formula  space group  case  functional  remark  result  observed
tetragonal BaHfN2 (001) with a cubic Ge (110) overlayer, fit 2  -  -  r2SCAN+rVV10  -  work of interfacial separation 0.571 J/m²; d_min (film–substrate) 3.63 Å; interface dipole (ID) 2.63 eV  -
junction between Ga0.375In0.625P and Ga0.625In0.375P, coherently strained to (001)-oriented GaAs  -  -  HSE06+SOC  -  conduction-band edge of the second layer above that of the first layer 0.184 eV; valence-band edge of the first layer above that of the second layer 0.0220 eV; calculated band gap of the first layer 1.75 eV; calculated band gap of the second layer 1.95 eV  -
tetragonal CuGaS2 (110) with a cubic SnTe (110) overlayer  -  -  r2SCAN+rVV10  -  work of interfacial separation 0.492 J/m²; d_min (film–substrate) 2.67 Å; interface dipole (ID) -0.623 eV  -
cubic Fe  Im-3m, No. 229  no spin  DFT-r2SCAN  -  volume per atom 10 Å^3/atom  Fe (Im-3m): volume 11.84 Å³/atom (diffraction)
cubic TaIr3 (110) with a face-centered cubic Pt (110) overlayer, fit 4  -  -  r2SCAN+rVV10  -  work of interfacial separation 5.44 J/m²; d_min (film–substrate) 2.62 Å; interfacial contact potential 1.44 eV  -
1L ZrNCl/Ir (100)  -  -  r2SCAN+rVV10 with HSE06 band edges  this method failed a lab check: a barrier's change between two contacts, against spectra  φ_Bn 0.453 eV; φ_Bp 2.43 eV  -
Pm-3m TiRe(100) on C2/c LuNbO4(110)  -  -  r2SCAN+rVV10  this method failed a lab check: work of separation  work of interfacial separation 1.58 J/m²  -
CoSr electrode on amorphous ZrO2  -  -  DFT-r2SCAN  a learned potential made the glass; this method failed a lab check: effective work function on HfO₂  effective work function (EWF) 3.53 eV  -
chalcopyrite MgGeP2 (110) with a rhombohedral RbHoO2 (10-11) overlayer  -  -  r2SCAN+rVV10  -  work of interfacial separation 1.15 J/m²; d_min (film–substrate) 1.90 Å; interface dipole (ID) -4.49 eV  -
tetragonal AgIn5Se8 (001) with a hexagonal WN (10-10) overlayer  -  -  r2SCAN+rVV10  -  d_min (film–substrate) 2.37 Å; interface dipole (ID) -0.00506 eV  -
tetragonal AgTaF6 (102) deposited on trigonal SiO2 (01-11)  -  -  r2SCAN+rVV10 with HSE06 band edges  -  valence-band edge of the film above that of the substrate 0.881 eV; conduction-band edge of the film above that of the substrate -1.78 eV  -
rhombohedral KNdTe2 (10-14) deposited on cubic BP (110)  -  -  r2SCAN+rVV10 with HSE06 band edges  4f levels left out  valence-band edge of the film above that of the substrate 0.233 eV; conduction-band edge of the film above that of the substrate -0.128 eV  -
tetragonal SnO (001) with a cubic BeSe (110) overlayer  -  -  r2SCAN+rVV10  -  work of interfacial separation 0.181 J/m²; d_min (film–substrate) 3.91 Å; interface dipole (ID) -0.0871 eV  -
junction between GaN and Ga0.6875Al0.3125N, coherently strained to (10−10)-oriented GaN  -  -  HSE06+SOC  this method failed a lab check: barrier for holes  valence-band edge of the first layer above that of the second layer 0.180 eV  -
cubic InP (111)B with a hexagonal BN (0001) overlayer, fit 2  -  -  r2SCAN+rVV10  -  work of interfacial separation 0.319 J/m²; d_min (film–substrate) 2.49 Å; interface dipole (ID) -1.11 eV  -
tetragonal Hf3Te2 (001) with a rhombohedral Ti8C5 (01-12) overlayer  -  -  r2SCAN+rVV10  -  work of interfacial separation 1.02 J/m²; d_min (film–substrate) 2.79 Å; interfacial contact potential 0.0294 eV  -
vertical Mg(OH)2/PtSSe heterostructure of monolayers  -  -  r2SCAN+rVV10  -  interlayer binding energy 13.6 meV/Å^2; van der Waals gap 2.44 Å; interfacial dipole shift -0.251 eV  -
junction between Ga0.8125Al0.1875N and Ga0.5625Al0.4375N, coherently strained to (10−10)-oriented Ga0.8125Al0.1875N  -  -  HSE06+SOC  -  conduction-band edge of the second layer above that of the first layer 0.251 eV; calculated band gap of the first layer 3.62 eV; calculated band gap of the second layer 4.04 eV  -
tetragonal nickel boride (Ni2B)  I4/mcm, No. 140  -  DFT-r2SCAN  -  compression modulus 277 GPa  bulk modulus 236.8 GPa (powder, high-pressure X-ray diffraction)
CaLaGa3  Cmcm  -  DFT-r2SCAN  -  smallest commensurate supercell area on GaN(0001) with strain ≤ 2% 123 Å²  -
P-62m NaO(10-10) on Fd-3m Si(110)  -  -  r2SCAN+rVV10 with HSE06 band edges  -  valence-band edge of the film above that of the substrate -2.23 eV; conduction-band edge of the film above that of the substrate 0.627 eV  -
calcite-type GaBO3  -  (10-14) surface  DFT-r2SCAN  -  ionization energy 7.8 eV  -
tetragonal Zr3GeO8 (001) with a tetragonal TeO2 (100) overlayer  -  -  r2SCAN+rVV10  -  work of interfacial separation 0.668 J/m²; d_min (film–substrate) 2.25 Å; interface dipole (ID) -0.621 eV  -
R-3 NaBiO3(0001) on P63/mmc MoSe2(0001)  -  -  r2SCAN+rVV10 with HSE06 band edges  -  valence-band edge of the film above that of the substrate -2.25 eV; conduction-band edge of the film above that of the substrate -1.02 eV  -
Cu (001) in contact with baddeleyite-structured ZrO2 (−111)  -  -  r2SCAN+rVV10  -  interlayer distance at the interface 1.66 Å  -
orthorhombic V2B3 (111) with an AlB2-type ThNi2 (10-10) overlayer  -  -  r2SCAN+rVV10  -  work of interfacial separation 4.42 J/m²; d_min (film–substrate) 1.98 Å; interfacial contact potential -0.391 eV  -
orthorhombic magnesium zinc oxide (Mg2ZnO3)  Immm, No. 71  -  DFT-HSE06  -  calculated energy gap 4.8 eV  -
Nb (110) in contact with ZrO2-terminated BaZrO3 (001)  -  -  r2SCAN+rVV10  -  interlayer distance at the interface 2.15 Å  -
rhombohedral RbLaS2 (10-14) with a cubic PbSe (100) overlayer  -  -  r2SCAN+rVV10  -  work of interfacial separation 0.761 J/m²; d_min (film–substrate) 2.89 Å; interface dipole (ID) 0.946 eV  -
P4/nmm LaOCl(001) on P4/nmm ThOS(001)  -  -  r2SCAN+rVV10 with HSE06 band edges  -  valence-band edge of the film above that of the substrate -1.40 eV; conduction-band edge of the film above that of the substrate 2.36 eV  -
fcc Cu (110) with a tetragonal Mn3Ga (100) overlayer, fit 2  -  -  r2SCAN+rVV10  -  work of interfacial separation 3.09 J/m²; d_min (film–substrate) 2.33 Å; interfacial contact potential 0.0432 eV  -
monolayer InSe on Rh(111)  -  -  r2SCAN+rVV10  -  work per unit area to rigidly separate the interface 1.20 J/m²; equilibrium interlayer distance d_eq 2.26 Å; contact work function 5.24 eV; change in vacuum level upon adsorption of the 2D material -0.623 eV  -